Calculated properties

Ca3AlAsO3 (P6_3/mmc, hexagonal) by LDA => calculated minimum direct energy gap 0.881 eV
As2S3 (Pnma, orthorhombic) by LDA => calculated minimum direct energy gap 1.037 eV [experiment: As2S3 (phase not stated): smallest direct gap = 2.9 eV (single crystal, 10 K, strong direct-transition edge, optical absorption)]
AgAlS2 (P-4m2), on the lattice of AgAlSe2 by PBEsol => calculated minimum direct energy gap 0.950 eV [experiment: unstrained AgAlS2 (I-42d): band gap = 3.19 eV (single crystal, 300 K, thermoreflectance)]
Mg2NF (R-3m, rhombohedral) by mTASK => calculated minimum direct energy gap 3.476 eV
Al3B2P3As2 (R3m, rhombohedral) by HSEsol => calculated minimum direct energy gap 1.357 eV, directional harmonic mean hole mass ⟨1/mh*⟩⁻¹ 0.350 mₑ, Hill shear modulus 62.91 GPa, Hill-averaged Young's modulus 157.0 GPa, single-crystal elastic constant C11 185.9 GPa, single-crystal elastic constant C12 52.31 GPa
Li2GaBSe4 (I-4, tetragonal), lattice fixed to that of Li2GaBS4 by optB86b-vdW => calculated minimum direct energy gap 2.005 eV
In2Ga4As3Sb3 (P3m1, trigonal) by HSE12 => calculated minimum direct energy gap 0.384 eV
SrMg2F6 (P-31m, trigonal) by GW (G0W0@HSE06) => calculated minimum direct energy gap 12.03 eV
CsBaAs (P4/nmm, tetragonal) by LDA => calculated minimum direct energy gap 0.597 eV
Pb3Zn2S3Te2 (R3m), on the lattice of Pb3Cd2S3Te2 by HSE06 (remark: doubtful: the cells may differ in a second way, such as a distortion that only some of them made, so their differences needn't come from the stated change) => calculated minimum direct energy gap 0.674 eV
Rb2KTcO4 (I-4, tetragonal) by r2SCAN-L => calculated minimum direct energy gap 1.350 eV
ZnTeO4 (P2/c, monoclinic), lattice fixed to that of ZnWO4 by LDA+U => calculated minimum direct energy gap 1.191 eV
2H-SnS2 (P-3m1), -4.5% biaxial strain in the (0001) plane by rev-vdW-DF2 => calculated minimum direct energy gap 1.721 eV [experiment: unstrained SnS2 (CdI2 type (C6), P-3m1): smallest direct gap = 2.88 eV (direct transition, optical absorption)]
ZrS2 (R-3m, rhombohedral), under biaxial strain of -1.5% in the (0001) plane by SG4 => calculated minimum direct energy gap 1.600 eV
Cs2TeBr6 (I4/mmm) by GW (G0W0@r2SCAN) => calculated minimum direct energy gap 3.921 eV
MgHg2Te3 (Imm2, orthorhombic), under 2 GPa pressure by PBEsol => calculated minimum direct energy gap 0.329 eV